{"compound": "Sn3Si5", "space_group": "R3m", "method": "PET-OMAD-S (machine-learned potential)", "lowest zone-center optical phonon frequency (negative if imaginary) [1/cm]": 36.55}
{"compound": "Cd1 Mg1 Se3 Zn1", "space_group": "#156", "method": "MACE-MPA-0 (machine-learned potential)", "bulk modulus B_0 [GPa]": 64}
{"compound": "F3 Mn1 Na1", "space_group": "#221", "method": "PBE+U", "highest spin magnetic moment among all atomic sites [μ_B]": 4.683}
{"compound": "Ag2 K2 Se1 Te1", "space_group": "#99", "method": "PBE", "remark": "without LO-TO splitting", "maximum zone-center phonon frequency (no LO-TO splitting) [1/cm]": 130}
{"compound": "Co2 Gd1", "space_group": "#216", "method": "PBEsol", "volume [Å³/atom]": 14.4}
{"compound": "Hf1 N3 Ta1 Ti1", "space_group": "#164", "system": "(0001) biaxial strain, ε = +0.75%", "method": "r2SCAN", "density of states N(E) averaged over approximately E_F ± 0.4 eV [states/eV per atom]": 0.371}
{"compound": "Mn1 Pd1", "space_group": "#12", "method": "PBE", "remark": "not the ground state", "volume [Å³/atom]": 15.3, "experiment": "Mn1 Pd1 (P4/mmm): volume 14.84 Å³/atom (diffraction)"}
{"compound": "Hf1 O6 Si2", "space_group": "#5", "method": "PBE", "theoretical band-gap energy [eV]": 5.19}